Computed values

tetragonal cobalt molybdenum silicide (CoMoSi4) (P4/mmm) by GGA-PBEsol => volumetric mass density 5.936 g/cm³, mean nearest-neighbour distance 2.387 Å, cell parameter a 3.174 Å, unit-cell edge length c 7.418 Å, average nearest-neighbor distance at the 14-coordinate Co site 2.688 Å
tetragonal ordered ZnS0.5Te0.5 (P-4m2) by GGA-PBEsol => volumetric mass density 5.165 g/cm³, mean nearest-neighbour distance 2.427 Å, cell parameter a 4.053 Å, unit-cell edge length c 5.684 Å, average nearest-neighbor distance at the 4-coordinate Zn site 2.480 Å
hexagonal calcium copper antimonide (CaCuSb) (P6_3/mmc) by r2SCAN meta-GGA => volumetric mass density 5.340 g/cm³, mean nearest-neighbour distance 2.801 Å, cell parameter a 4.432 Å, unit-cell edge length c 8.240 Å, average nearest-neighbor distance at the 3-coordinate Sb site 2.559 Å; vs measured: a = 4.44, c = 8.14 Å (single crystal, single-crystal X-ray photographs)
cubic lithium aluminum silicide (LiAlSi) (F-43m), (110)-plane biaxial strain: +2% by GGA-PBEsol => volumetric mass density 1.929 g/cm³, mean nearest-neighbour distance 2.572 Å, shortest Li–neighbor distance in the first coordination shell 2.579 Å, maximum distance from Li to its first-shell neighbors 2.598 Å, lattice strain perpendicular to the (110) planes -0.780 %